wurtzite BP (P63mc) (+1% biaxial strain in the (0001) plane) was studied in GGA-PBE, where its volume equals 12.0 Å³ per atom. Experimentally, unstrained BP (F-43m) has a volume of 11.77 Å³/atom (diffraction).

Nb2Mo2SSe7 (P3m1) ((0001) in-plane biaxial strain of +1%) was studied in PBE+D3(BJ), where its volume equals 20.4 Å³ per atom.

Within PET-MAD-S 1.6 (machine-learned potential), titanium monosulphide (Cmcm) is found to have a volume of 14.9 Å³ per atom. Measurements on TiS (R-3m) find a volume of 14.86 Å³/atom (diffraction).

Within GGA-PBEsol, Mo2CoNiSi2 (R-3m) (+1.5% uniaxial strain along [11-20]) is found to have a volume of 14.3 Å³ per atom.

Within GGA-PBE, B3PAsSb (P3m1) is found to have a volume of 14.7 Å³ per atom.

Within MACE-MPA-0 (machine-learned potential), Fe2PtNi (P4mm) (uniaxial strain ε = +2% along [001]) is found to have a volume of 13.0 Å³ per atom.

CdHgZnSe3 (Imm2) (uniaxial strain ε = -2.25% along [100]) was studied in GGA-PBE, where its volume equals 27.9 Å³ per atom.

InGaN2 (P3m1) was studied in PET-MAD-S 1.6 (machine-learned potential), where its volume equals 13.4 Å³ per atom.

Within PET-MAD-S 1.6 (machine-learned potential), TaWMoP3 (Cm) (-2% biaxial strain in the (100) plane) is found to have a volume of 14.5 Å³ per atom.

Within r²SCAN, theta-CuGa2 (P4/mmm) ((001) in-plane biaxial strain of -1.5%) is found to have a volume of 15.0 Å³ per atom. Measurements on unstrained CuGa2 (P4/mmm) find a volume of 15.59 Å³/atom (diffraction).

sulvanite-type copper tantalum selenide (P-43m) (uniaxial strain ε = -1.5% along [111]) was studied in GGA-PBE, where its volume equals 23.2 Å³ per atom.

Within LDA, TaTiSi2 (Cmmm) is found to have a volume of 14.6 Å³ per atom.

In2NAs (R3m) was studied in GGA-PBEsol, where its volume equals 21.2 Å³ per atom.

AuCu2Sn3 (Cm) ((001) in-plane biaxial strain of -0.75%) was studied in r²SCAN, where its volume equals 20.0 Å³ per atom.

high quartz (silicon(IV) oxide) (uniaxial strain ε = -1.5% along [0001]) was studied in non-SCC DFTB (tight binding), where its volume equals 13.0 Å³ per atom. Experimentally, unstrained SiO2 (P6222) has a volume of 13.23 Å³/atom (diffraction).

Within PET-OMat-S+D3(BJ) (machine-learned potential), Ga2TeSe (P-6m2) is found to have a volume of 27.2 Å³ per atom.

Within GGA-PBEsol, WMoRu6 (P-6m2) is found to have a volume of 13.8 Å³ per atom.

Within PET-OMAD-S (machine-learned potential), Ti3Nb (Imm2) ((100) in-plane biaxial strain of -3%) is found to have a volume of 16.6 Å³ per atom.

CuO (P63/mmc) was studied in LDA, where its volume equals 11.6 Å³ per atom. In the lab, CuO (C2/c) shows a volume of 10.13 Å³/atom (diffraction).

Mg2CdZnO4 (Pm) ((001) in-plane biaxial strain of +0.8%) was studied in r²SCAN, where its volume equals 12.9 Å³ per atom.

wurtzite lithium chloride was studied in GGA-PBEsol, where its volume equals 20.1 Å³ per atom. When LiCl (Fm-3m) is measured, the volume is 17.00 Å³/atom (diffraction).

Ga2AsSb (Pmc21) (uniaxial strain ε = +2% along [100]) was studied in SevenNet-0+D3(BJ) (machine-learned potential), where its volume equals 25.8 Å³ per atom.

WRh (Pm-3m) was studied in vdW-DF-C09, where its volume equals 15.0 Å³ per atom.

Within PET-OMAD-S (machine-learned potential), CuInW2O8 (C2/c) ((100) in-plane biaxial strain of +2.4%) is found to have a volume of 11.8 Å³ per atom. Measurements on unstrained CuInW2O8 (C2/c) find a volume of 11.68 Å³/atom (diffraction).

Within SevenNet-0 (machine-learned potential), Co4GeSi3 (R3) (under 8 GPa) is found to have a volume of 10.8 Å³ per atom.

ScTiN2 (P4/mmm) was studied in PET-OMat-S (machine-learned potential), where its volume equals 10.5 Å³ per atom.

elemental gallium-II (I-43d) ((111) in-plane biaxial strain of -0.5%) was studied in GGA-PBE, where its volume equals 18.9 Å³ per atom. In experiments on unstrained Ga (Cmcm), the volume is 18.63 Å³/atom (220 K, diffraction).

HfTi4S5Se5 (P3m1) was studied in PBE+D3(BJ), where its volume equals 19.9 Å³ per atom.

Within LDA, WMoO6 (P4mm) is found to have a volume of 13.6 Å³ per atom.

bcc elemental tantalum (under 2 GPa) was studied in GGA-PBEsol, where its volume equals 17.5 Å³ per atom. When Ta (Im-3m) at ambient pressure is measured, the volume is 18.01 Å³/atom (diffraction).

Within GGA-PBEsol, Ti2CdSi (Pmmm) is found to have a volume of 16.0 Å³ per atom.

BaCdFeH6 (F-43m) was studied in GGA-PBE, where its volume equals 11.2 Å³ per atom.